Formula & Symmetry & Case & expt. & Theory & Result \\
\hline
Hg₂CdSTe₂ & I4̄m2 & at the lattice parameters of Hg₂ZnSTe₂ & - & PET-MAD-S 1.6 (machine-learned potential) & bulk modulus 61 GPa \\
CCl2Se4 & Pna21 & - & - & HSE06+D3 & computed smallest direct gap 2.715 eV \\
high-pressure clinoenstatite (MgSiO3) & C2/c & +2% biaxial strain in the (100) plane & unstrained MgSiO3 (Pbca): volume 10.40 Å³/atom (diffraction) & DFT-PBEsol & volume 10.5 Å³/atom \\
FeCo₂NiPd & P1 & - & - & WC & density of states within about 0.4 eV of the Fermi level 1.017 states/eV per atom; spin polarisation near the Fermi level -60.92 %; largest spin moment on one atom 2.647 μB \\
HfMn₃Ga₈ & P3m1 & pressure: 1.5 GPa & - & DFT-r2SCAN & computed band gap 0.00 eV \\
PoSbBr & P3m1 & - & - & r²SCAN+D3(BJ) & electron effective mass 0.11 m_e \\
ordered Zr₀.₅Ti₀.₅MnCo & P4̄m2 & - & - & MACE-MPA-0 (machine-learned potential) & volume 13.3 Å³/atom \\
SnZrO₃ & Amm2 & - & - & SevenNet-l3i5 (machine-learned potential) & formation energy -2.39 eV/atom \\